Calculated properties

## monoclinic FeBSe₃ in C2/m
r2SCAN results
average volume per atom: 19 Å^3/atom

## orthorhombic TaGe in Cmcm
r2SCAN results
average volume per atom: 17 Å^3/atom

## Fe5Si3 in P63/mcm
r2SCAN results
average volume per atom: 11 Å^3/atom
lab value: volume = 11.58 Å³/atom (diffraction)

## BaPdSc2O6 in P-31m
r2SCAN results
average volume per atom: 16 Å^3/atom